First-principles data

Task: estimate the PBE result for WMoO6 [P4/mmm].
Answer: average volume per atom 14.0 Å3/atom

Task: estimate the BLYP result for Sc2YLuO6 [No. 155].
Answer: calculated Eg^dir 3.641 eV

Task: estimate the PBE+U result for TiZrCa2O6 [No. 87] (at the lattice parameters of Sr2ZrTiO6).
Answer: calculated band gap 3.02 eV

Task: estimate the LAK result for ZnMgCl4 [No. 115] (remark: doubtful: it includes the strain energy of another functional's geometry).
Answer: formation energy from the elements -1.82 eV per atom

Q: What does LDA give for RbBr [No. 221]?
A: The a-axis lattice constant is 3.964 Å, the D_calc is 4.407 g/cm^3, the nearest-neighbor distance averaged over all atoms is 3.433 Å, the shortest center-to-vertex distance in the Br coordination polyhedron is 3.433 Å and the longest center-to-vertex distance in the Br coordination polyhedron is 3.433 Å.
Measurements on RbBr (face-centred cubic, Fm-3m) find a density of 3.35 g/cm³.

Q: What does rev-vdW-DF2 give for VTiZrN3 [No. 164] (P-3m1-ordered, unlike-pair fraction 33%) (remark: doubtful: it includes the strain energy of another functional's geometry)?
A: The formation energy from the elements is -1.67 eV per atom.

Q: What does PBEsol give for SrBa3Si8 [No. 155] ((11-20) biaxial strain, ε = +1.6%)?
A: The average volume per atom is 24.7 Å3/atom.

Q: What does PBE give for zinc-blende GaSb [F-43m]?
A: The average volume per atom is 30.3 Å3/atom.

Task: estimate the PBE+rVV10L result for Ga4TeSe3 [P3m1].
Answer: CBM effective mass 0.08 m_e

Task: estimate the PBE result for galena (PbS) [No. 225].
Answer: polycrystalline shear modulus in the Voigt-Reuss-Hill approximation 30.32 GPa, VRH Young's modulus 76.39 GPa, C11 125.5 GPa, C12 16.78 GPa and C44 20.07 GPa
In the lab, it shows a shear modulus of 32.6 GPa (galena, isotropic mean value for mineral), a Young's modulus of 70.2 GPa (rock salt, ultrasonic sound velocity), a C11 of 127 GPa (rock salt, 300 K), a C12 of 29.8 GPa (galena, single crystal, 298 K) and a C44 of 24.8 GPa (cubic).

Task: estimate the PBEsol result for a 2D slab of Cd2AsBr (uniaxially strained in-plane by +2.4%, normal to a shortest lattice vector, remaining dimensions unchanged).
Answer: E_vac − EF 4.77 eV

Task: estimate the PBE+D3 result for rutile GeO2 [No. 136] (starting from the rutile prototype).
Answer: calculated band gap 1.38 eV
When GeO2 (P42/mnm) is measured, the band gap is 4.68 eV (rutile, 10 K, optical absorption).

Task: estimate the PBEsol result for NiCo3Si8 [No. 12].
Answer: shortest center-to-vertex distance in the Si coordination polyhedron 2.286 Å and longest center-to-vertex distance in the Si coordination polyhedron 2.336 Å

Task: estimate the MACE-MPA-0 (machine-learned potential) result for SbNiO3 [No. 167] (remark: doubtful: it relaxed to a cell whose proportions differ from the given one's by over 8%).
Answer: C44 57.81 GPa, ν (Hill average) 0.331, longitudinal wave velocity of the polycrystalline aggregate 5.890 km s⁻¹, isotropic aggregate VS 2.962 km s⁻¹ and θD from the mean sound velocity 431.2 K

Task: estimate the PET-OMAD-S (machine-learned potential) result for Hf2TiIrSi4 [Pm] (-2.25% uniaxial strain along [010], other dimensions held).
Answer: elastic strain energy 5.206 meV per atom and σ_uniaxial (tensile > 0) -5.061 GPa

Task: estimate the SevenNet-l3i5 (machine-learned potential) result for SbRuO3 [No. 161].
Answer: average volume per atom 12.8 Å3/atom